Simulation summary

We ran MACE-MPA-0 (machine-learned potential) on Au₃Cu in Pmmn and found that its bulk modulus is 137 GPa. We ran PBEsol on Pd₃Zn in Fm3̄m and found that its volume is 14.3 Å³ per atom. We ran PET-OMat-S (machine-learned potential) on GaBPAs in Pmm2 and found that its bulk modulus is 98 GPa. We ran MACE-MPA-0 (machine-learned potential) on PbP₂O₆ in P3̄1m (at 7.5 GPa) and found that its volume is 10.7 Å³ per atom. Experimentally, PbP2O6 (P21/c) at ambient pressure has a volume of 13.91 Å³/atom (diffraction). When ordered Hf₀.₅Ti₀.₅Sn₂Al₃ in I4̄2m (in the HfTiGa₄Al₆ lattice) is calculated with HSE06, the density of states within about 0.4 eV of the Fermi level is 0.322 states/eV per atom. We ran PBEsol+SOC on UBiTe in P4/nmm (+1% equibiaxial strain in (001)) and found that its computed band gap is 0.00 eV. We ran r2SCAN+D3(BJ) on CdI2-type SiS2 in P-3m1 (+6.75% shear strain between [0001] and [11-20]) and found that its computed smallest direct gap is 2.258 eV. We ran PET-OMat-S (machine-learned potential) on Gd2S3-type Y2O3 in Pnma and found that its volume is 13.0 Å³ per atom. As measured, Y2O3 (Ia-3) has a volume of 14.89 Å³/atom (diffraction). We ran LDA on ordered PbTe₀.₅Se₀.₅ in P4/mmm and found that its volume is 26.8 Å³ per atom. When CaPbSn₂O₆ in Fm3̄m is calculated with r2SCAN+rVV10 (remark: doubtful: it includes the strain energy of another functional's geometry), the energy relative to the P4/mmm structure is 4.22 meV/atom. When InGa₂S₄ in Pm is calculated with SCAN+rVV10 (remark: doubtful: it includes the strain energy of another functional's geometry), the formation energy is -0.66 eV per atom. We ran PBEsol on GdGa2Sb in P4/mmm and found that its volume is 21.3 Å³ per atom. We ran PBEsol on ordered Mg₀.₂₅Zn₀.₅Hg₀.₂₅Se in Fmm2 and found that its volume is 24.8 Å³ per atom. When ordered Sn₀.₅Ge₀.₅O₂ in I4₁/amd is calculated with r²SCAN, the volume is 11.5 Å³ per atom. When SrCa4MgS6 in C2/m is calculated with LDA (remark: doubtful: it includes the strain energy of another functional's geometry), the formation energy is -2.18 eV per atom. We ran SevenNet-0 (machine-learned potential) on HfIrPd in Cmcm (remark: doubtful: it relaxed to a cell whose proportions differ from the given one's by over 8%) and found that its formation energy is -0.86 eV per atom. We ran PBEsol on FeCoB₂ in Amm2 (+2% equibiaxial strain in (100)) and found that its volume is 7.8 Å³ per atom. We ran r2SCAN+rVV10 on PtGe2O4 in P21/c and found that its onset of strong absorption (10 per μm) is 2.426 eV, its reflectance at 589 nm is 22.73 %, its refractive index at 589 nm is 2.778, its extinction coefficient at 589 nm is 0.329, its refractive index at 193 nm is 2.280 and its extinction coefficient at 193 nm is 1.320. When Rb₆Fe₂O₅ in Cm is calculated with r²SCAN, the largest spin moment on one atom is 3.445 μB. When VSnSe4 in C2/m (on the lattice of VPtSe4) is calculated with rev-vdW-DF2, the density of states within about 0.2 eV of the Fermi level is 0.551 states/eV per atom, the spin polarisation near the Fermi level is 34.63 % and the largest spin moment on one atom is 0.705 μB. We ran HSE06 on Zr₆Zn₇ in R3̄m and found that its formation energy is -0.25 eV per atom. When ZrTiTe4 in P2/m (-2% uniaxial strain along [001]) is calculated with r2SCAN+D3(BJ), the volume is 28.5 Å³ per atom. When BaCo₃O₄ in Cmmm is calculated with PBEsol, the density is 5.480 g/cm³, the mean distance to the nearest neighbour is 1.964 Å, the lattice constant a is 5.286 Å, the lattice constant b is 10.70 Å, the lattice constant c is 4.054 Å and the mean distance from the Co site to its 4 nearest neighbours is 1.854 Å. We ran TM on Mo2CrRuN4 in P-3m1 and found that its density of states within about 0.2 eV of the Fermi level is 0.736 states/eV per atom.